## Au2 Ti1 (space group I4/mmm, no. 139), pair: Au Ti
a learned potential results
ML-potential energy change for the most favourable interchange of two atoms (ML-relaxed cells, not DFT-relaxed): 1.99 eV
ΔE of the lowest-energy other atomic arrangement vs. the reference crystal by machine-learning force field (minimal cells, or any cell if clearly more stable than the reference, MLFF-relaxed and not DFT-relaxed): 135 meV atom⁻¹

## Cu1 Ir1 Lu1 (space group Imma, no. 74)
r2SCAN meta-GGA results
enthalpy of formation: -0.66 eV/atom

## O32 Ta1 Zr15 (space group P1, no. 1)
r2SCAN meta-GGA results
bulk modulus K: 204 GPa

## Ba2 Ga1 Te5 Y1 (space group Cmc21, no. 36)
r2SCAN+rVV10 results
calculated lowest direct bandgap: 0.70 eV
measured: band gap 1.08 eV (powder, diffuse reflectance)

## Ag2 Ca1 O4 (space group I41/a, no. 88)
HSE06 hybrid DFT results
calculated lowest direct bandgap: 2.70 eV
calculated Eg^SOC: 2.59 eV
density: 5.98 g/cm^3
E_compound − E_competing phases: 64 meV atom⁻¹

## C3 Mo1 Ti3 (space group Cmcm, no. 63), (0 0 1) face
r2SCAN meta-GGA results
γ_surf: 1.81 J/m2

## Hg3 Zr1 (space group Pm-3m, no. 221)
GGA-PBEsol results
shear elastic modulus: 29 GPa
Young's modulus E: 78 GPa

## FeNi4Pt4 (space group I4/mmm)
r2SCAN meta-GGA results
magnetization M: 0.90 μB per atom

## BaSc2O2 (space group I4/mmm)
r2SCAN+rVV10 results
calculated electronic band gap: 0.00 eV

## Ba2 P2 S6 (space group P21/c, no. 14)
HSE06 hybrid DFT results
calculated lowest direct bandgap: 4.25 eV
calculated Eg^SOC: 4.25 eV
density: 3.29 g/cm^3
E_compound − E_competing phases: -63 meV atom⁻¹
measured: band gap 4.3 eV (powder, 295 K, UV-vis diffuse reflectance)

## cubic GaMo4Se8
r2SCAN meta-GGA results
density: 6.69 g/cm^3
E_compound − E_competing phases: 15 meV atom⁻¹
energy of cohesion: 4.21 eV/atom

## Au1 Bi1 Na2 (space group Cmcm, no. 63)
r2SCAN meta-GGA results
V/N: 26.7 A^3/atom

## Al1 Ir3 Pr2 (space group P63/mmc, no. 194), (10-12) face
r2SCAN meta-GGA results
electron work function: 2.89 eV

## Al1 Ge2 Rh2 (space group P-3m1, no. 164), (0001) face
the study of adsorption in HSE06+D4 (starting from r2SCAN's structures) results
ΔE_ads of H (HSE06-D4): 0.07 eV
energy of adsorption of CO from the D4-corrected HSE06 hybrid functional: -1.09 eV
E_ads(H) − E_ads(CO) (HSE06+D4): 1.16 eV

## ScS (space group P63/mmc), (10-10) surface
r2SCAN meta-GGA results
electron work function: 3.60 eV

## As4 Sn3 (space group P-43m, no. 215)
r2SCAN+rVV10 results
enthalpy of formation: -0.07 eV/atom

## In2 O1 Ti6 (space group C2/m, no. 12)
r2SCAN meta-GGA results
density: 6.04 g/cm^3
E_compound − E_competing phases: -27 meV atom⁻¹
energy of cohesion: 4.81 eV/atom
density of states at the Fermi level: 0.47 per eV per atom

## K2PdF5 (space group Cmcm), (110) surface
r2SCAN+rVV10 results
remark: about 2.1 eV more on a face of like energy
ionisation potential from a semi-local functional: 4.08 eV
electron affinity χ from a semilocal functional: 2.84 eV

## Ba1 Mg1 O6 Sr1 W1 (space group F-43m, no. 216)
GGA-PBEsol results
density: 6.90 g/cm^3
E_compound − E_competing phases: 11 meV atom⁻¹

## Mo1 Si2 Th1 (space group Pnma, no. 62), (1 1 0) face
r2SCAN+rVV10 results
electron work function: 3.70 eV

## As4 Ca1 Rh6 (space group P-6m2, no. 187)
r2SCAN meta-GGA results
enthalpy of formation: -0.71 eV/atom

## Pd8Au2Tl (space group C2/m)
r2SCAN meta-GGA results
density: 13.73 g/cm^3
E_compound − E_competing phases: -4 meV atom⁻¹
energy of cohesion: 3.93 eV/atom
density of states at the Fermi level: 0.82 per eV per atom

## Sc2CO (space group R-3m)
RPA on RPBE's orbitals, for r2SCAN's lowest face results
surface energy in the random phase approximation: 1.41 J/m2

## As2 Rb2 Se6 Sn1 (space group P-3, no. 147)
HSE06 hybrid DFT results
calculated lowest direct bandgap: 1.50 eV
calculated Eg^SOC: 1.25 eV

## BiScO3 (space group R3c)
r2SCAN meta-GGA results
static relative permittivity: 35.2

## YZr4Ru5 (space group P4/mmm)
r2SCAN meta-GGA results
enthalpy of formation: -0.66 eV/atom

## Hf5 N2 (space group C2/c, no. 15), Ni_i
r2SCAN meta-GGA results
interstitial nickel binding energy: -0.96 eV
ΔV on adding one Ni atom: 13.5 Å3
change in the cell's net magnetic moment due to a single nickel interstitial: 0.00 Bohr magnetons

## Ga1 Pt7 (space group Fm-3m, no. 225), (2 1 1) face
r2SCAN meta-GGA results
γ_surf: 1.77 J/m2

## Al3 Ga1 N4 (space group Pm, no. 6)
r2SCAN meta-GGA results
electron band mass: 0.30 m_0

## pyrochlore Sm2Ti2O7
r2SCAN meta-GGA results
optical dielectric constant: 5.50
min ω_opt(Γ): -34 cm^-1
highest optical phonon frequency for q → 0 including the nonanalytic term: 758 cm^-1

## O8 Sr1 V3 (space group C2/m, no. 12)
HSE06 hybrid DFT results
V/N: 14.2 A^3/atom

## Ca7 Ga1 O48 Ru16 (space group P-31m, no. 162)
r2SCAN meta-GGA results
enthalpy of formation: -1.59 eV/atom